{"formula": "CsCl-type ScCo", "measured": "volume 15.55 Å³/atom (diffraction)", "xc": "PET-OMat-S+D3(BJ) (machine-learned potential)", "volume [Å³ per atom]": 14.6}
{"formula": "intermetallic CdSnBi2", "sg": "I-42d", "xc": "PBEsol", "volume [Å³ per atom]": 37.5}